Calculated properties

* MnZn [Pm-3m]: PBE (remark: not the ground state) volume 13 Å³ per atom [experimental value: volume 14.47 Å³/atom (diffraction)]
* Ga2LaYO6 [R32]: MACE-MPA-0 (machine-learned potential) volume 12 Å³ per atom
* FeNi5Ga2N2 [I4/mmm]: PBE volume 11 Å³ per atom
* ordered PbSe0.5S0.5 [P4/mmm]: r2SCAN+rVV10 volume 28 Å³ per atom
* HfN [P6_3/mmc]: SevenNet-0 (machine-learned potential) volume 12 Å³ per atom [experimental value: HfN (Fm-3m): volume 11.53 Å³/atom (diffraction)]
* YAlGe [Cmcm]: PBE volume 21 Å³ per atom [experimental value: volume 20.31 Å³/atom (diffraction)]
* KYF4 [R-3m]: r2SCAN+SOC volume 16 Å³ per atom [experimental value: KYF4 (P32): volume 15.83 Å³/atom (293 K, diffraction)]
* In2NSb [R3m]: PET-OMAD-S (machine-learned potential) volume 24 Å³ per atom